First-principles data

Calculations on Y2ScInAs4 (I-4m2) with PET-MAD-S 1.6 (machine-learned potential) yield a formation energy of -1.27 eV/atom. With vdW-DF, we obtain for Sc3IrCu2Al3 (P-62m) (remark: doubtful: it includes the strain energy of another functional's geometry) a formation energy of -0.63 eV/atom. With CAM-B3LYP, we obtain for LiAlTiSe4 (I-4, no. 82) a calculated smallest direct gap of 5.510 eV and a median energy of the optical transitions of 9.140 eV. With r2SCAN+SOC, we obtain for YZrTiNi9 (R3m) a volume of 13.0 Å³/atom. Calculations on CoRuP2 (P21/m, no. 11) (-0.5% uniaxial strain along [010]) with PBEsol yield a density of states within about 0.2 eV of the Fermi level of 0.425 states/eV per atom. With PBEsol, we obtain for ScPo (P63/mmc) (remark: doubtful) a mean Fermi velocity of 2.899 10⁵ m/s. With HSE06, we obtain for GaAl5P5As (P3m1, no. 156) (-1.2% biaxial strain in the (0001) plane) a strain normal to the (0001) plane of 0.644 %. Calculations on Fe3Pt2Pd3 (P-4m2) with EAM (force field) yield a volume of 13.4 Å³/atom. Calculations on Cu3Ag3In2 (R-3m, no. 166) (+1.5% biaxial strain in the (10-10) plane) with PBEsol (remark: doubtful: the k-mesh, or the interpolation on it, may be too coarse) yield a density of states within about 0.2 eV of the Fermi level of 0.296 states/eV per atom. Calculations on a sheet of GeSeTe (+0.5% biaxial strain in its plane) with vdW-DF-cx yield a lowest optical phonon at the zone centre (negative if imaginary) of 80.77 cm⁻¹. Calculations on RuIrNi3Al5 (P4mm, no. 99) (+2% biaxial strain in the (001) plane) with PBEsol (remark: doubtful) yield an energy relative to the unstrained cell of 6.254 meV/atom. Calculations on V3MoC4 (P4/mmm, no. 123) (on the lattice of V3CrC4) with r²SCAN yield a bulk modulus of 420 GPa. Calculations on Cs3MoO3H3 (R3, no. 146) with PET-MAD-S 1.6+D3(BJ) (machine-learned potential) yield a volume of 19.9 Å³/atom. Calculations on tetragonal barium titanate (+1.2% uniaxial strain along [110]) with LDA yield an energy relative to the unstrained cell of 1.584 meV/atom and a uniaxial stress, positive in tension of 3.513 GPa. Calculations on FePd4Au (Pmmm, no. 47) (spins parallel) with r²SCAN yield a volume of 15.0 Å³/atom. Calculations on ZrPdAuIn (F-43m, no. 216) with PBEsol (remark: without LO-TO splitting) yield a highest zone-center phonon frequency of 156 cm-1. With WC, we obtain for NiCo3Al4 (P4/mmm, no. 123) a density of states within about 0.2 eV of the Fermi level of 0.597 states/eV per atom. With r2SCAN+D3(BJ)-ATM, we obtain for C24H16S2 (P21/c, no. 14) (at 2 GPa) a mean electron effective mass of 2.03 m_e. Calculations on SnSe2 (tin diselenide) (R-3m, no. 166) with r²SCAN yield a calculated smallest direct gap of 0.820 eV. Experiment gives SnSe2 (CdI2 type, P-3m1) a smallest direct gap of 1.62 eV (single crystal, 300 K, forbidden direct transitions, optical absorption edge). With r²SCAN, we obtain for Ga7AlAs2Sb6 (R3m) a density of 5.280 g/cm³, a mean distance to the nearest neighbour of 2.584 Å, a lattice constant a of 4.268 Å, a lattice constant c of 83.47 Å and a mean distance from the As site to its 4 nearest neighbours of 2.542 Å. With SevenNet-0 (machine-learned potential), we obtain for Cu2TiN2 (P-3m1, no. 164) a volume of 10.4 Å³/atom. With rev-vdW-DF2, we obtain for SiBr4 (silicon tetrabromide) (I-43m, no. 217) (at 2 GPa) a volume of 32.2 Å³/atom. In experiments on SiBr4 (P21/c) at ambient pressure, the volume is 33.91 Å³/atom (147 K, diffraction). With r2SCAN+rVV10, we obtain for ordered CrS1.5Se0.5 (P3m1, no. 156) a calculated smallest direct gap of 0.527 eV. With r2SCAN+D3(BJ), we obtain for ScMo2AlIn3 (Fmm2, no. 42) a density of states within about 0.4 eV of the Fermi level of 0.523 states/eV per atom. Calculations on HfCuZn (P-62m, no. 189) with WC yield a calculated band gap of 0.00 eV. With r²SCAN, we obtain for BaP2HfO6 (R-3, no. 148) a mean electron effective mass of 0.73 m_e. With Hartree-Fock, we obtain for CdHg3Zn4Se8 (P3m1, no. 156) (+1.6% biaxial strain in the (10-10) plane) a volume of 28.8 Å³/atom. With PET-OMat-S (machine-learned potential), we obtain for YHfN2 (R-3m, no. 166) a shear modulus (Hill average) of 144.8 GPa, a Young's modulus (Hill average) of 350.5 GPa, an elastic constant C11 of 386.9 GPa, an elastic constant C12 of 103.3 GPa, an elastic constant C13 of 114.4 GPa and an elastic constant C33 of 377.8 GPa. With PBEsol, we obtain for MgZnW2O8 (P2, no. 3) a transverse speed of sound in a polycrystal of 2.908 km/s and an elastic Debye temperature of 436.4 K. With PBEsol, we obtain for KS8 (C2/m) (at 1.5 GPa) a density of states within about 0.2 eV of the Fermi level of 0.417 states/eV per atom. With HSE06, we obtain for Pb2Mg2SSe3 (P4mm, no. 99) (at 4.5 GPa) a volume of 22.9 Å³/atom. Calculations on Cu3Se2 (R32, no. 155) (at 8 GPa) with PBEsol yield a calculated band gap of 0.00 eV.